Calculated properties

[HSE06+D3] GeTe2 (I-42d): mean atomic volume = 30.9 A^3/atom
[r2SCAN+rVV10] Er₂ZnGe₄ (No. 38): mean atomic volume = 19.5 A^3/atom
[r²SCAN] CuMnBr₄ (No. 82): mean atomic volume = 31.6 A^3/atom
[r2SCANh] SrCdB₂O₅ (No. 15): mean atomic volume = 11.8 A^3/atom; vs experiment: volume 11.88 Å³/atom (296 K, diffraction)
[r²SCAN] HfNi₂B₂ (No. 139): mean atomic volume = 10.1 A^3/atom
[PBEsol] V₃Sn (No. 63): mean atomic volume = 15.0 A^3/atom; vs experiment: V3Sn (Pm-3n): volume 15.23 Å³/atom (diffraction)
[r²SCAN] CaCu₇O₁₂ (No. 204): mean atomic volume = 9.4 A^3/atom
[r2SCANh] M-LiTa₃O₈: mean atomic volume = 11.4 A^3/atom; vs experiment: volume 11.41 Å³/atom (diffraction)
[r2SCAN+rVV10] AgCuSe₂ (No. 12): mean atomic volume = 19.9 A^3/atom
[HSE06+D3] (CH₃NH₃)₂ZnBr₄ (No. 64): mean atomic volume = 13.2 A^3/atom
[r²SCAN] Y₅BeS₄ (No. 87): mean atomic volume = 21.5 A^3/atom
[r²SCAN] YAl₃C₃ (No. 194): mean atomic volume = 12.5 A^3/atom
[r2SCAN+rVV10] Ag₂MgSnSe₂S₂ (No. 5): mean atomic volume = 25.1 A^3/atom
[r²SCAN] rock-salt SnSb (No. 225): mean atomic volume = 28.9 A^3/atom; vs experiment: volume 28.79 Å³/atom (diffraction)
[r2SCAN+rVV10] KBaAg2Te4 (I4mm): mean atomic volume = 30.7 A^3/atom
[r²SCAN] BaZnSn₃ (No. 107): mean atomic volume = 28.7 A^3/atom
[r²SCAN] YCo₃Ga₂ (No. 191): mean atomic volume = 14.8 A^3/atom; vs experiment: volume 15.18 Å³/atom (diffraction)
[r2SCAN+rVV10] Pr₅Pd₂Bi (No. 140): mean atomic volume = 28.9 A^3/atom
[r2SCAN+rVV10] AuSn₅Se₄ (No. 139): mean atomic volume = 25.6 A^3/atom
[HSE06] strontianite (SrCO3) (Pnma): mean atomic volume = 13.1 A^3/atom; vs experiment: volume 12.84 Å³/atom (diffraction)
[r²SCAN] ScRuSi (Pnma): mean atomic volume = 15.9 A^3/atom
[r²SCAN] Fe₆AlB₂ (No. 71): mean atomic volume = 10.3 A^3/atom
[r²SCAN] HfZr2N4 (Pnma): mean atomic volume = 12.0 A^3/atom
[HSEsol] Ga₄SnSb₂Te (No. 121): mean atomic volume = 28.5 A^3/atom
[r²SCAN] In₃GeO₆ (No. 36): mean atomic volume = 13.0 A^3/atom
[r²SCAN] MgAl2Te4 (I-4): mean atomic volume = 32.9 A^3/atom
[rev-vdW-DF2] Bi₃AsTe₃S₃ (No. 8): mean atomic volume = 29.1 A^3/atom
[r²SCAN] Mg₆Rh₅Cu (No. 71): mean atomic volume = 14.8 A^3/atom
[r²SCAN] BaCu₂Ge (No. 59): mean atomic volume = 21.8 A^3/atom
[r²SCAN] GdIrGe (Pnma): mean atomic volume = 19.0 A^3/atom
[r²SCAN] Fe₂CrAl (No. 216): mean atomic volume = 12.6 A^3/atom
[HSE06+D3] ZrSnO₄ (No. 13): mean atomic volume = 11.9 A^3/atom